DFT results

At the PET-OMat-S (machine-learned potential) level, hcp Y in P6$_{3}$/mmc, #194 (biaxial ε$_{∥}$ = +1%, (0001) plane) shows a volume of 33.3 Å³/atom. In the lab, unstrained Y (P63/mmc) shows a volume of 33.01 Å³/atom (diffraction).

At the DFT (PBE) level, GaB$_{2}$N$_{2}$P in P3m1, #156 shows a volume of 9.9 Å³/atom.

At the DFT (PBE) level, Ga$_{2}$AlN$_{3}$ in P3m1, #156 shows a volume of 11.7 Å³/atom.

At the DFT (PBE) level, Al$_{2}$SbP in P$\bar{4}$m2, #115 shows a volume of 25.1 Å³/atom.

At the DFT (PBEsol) level, rock-salt ZrN shows a volume of 11.8 Å³/atom. Measurements on ZrN (Fm-3m) find a volume of 11.99 Å³/atom (diffraction).

At the DFT (PBEsol) level, face-centered cubic Pt shows a volume of 15.0 Å³/atom. Experiment gives Pt (Fm-3m) a volume of 15.09 Å³/atom (diffraction).

According to r2SCAN meta-GGA, face-centered cubic Ir has a volume of 14.2 Å³/atom. When it is measured, the volume is 14.15 Å³/atom (diffraction).

According to r2SCAN meta-GGA, fluorite-type NbH$_{2}$ in Fm$\bar{3}$m, #225 has a volume of 7.8 Å³/atom. In experiments on it, the volume is 7.92 Å³/atom (diffraction).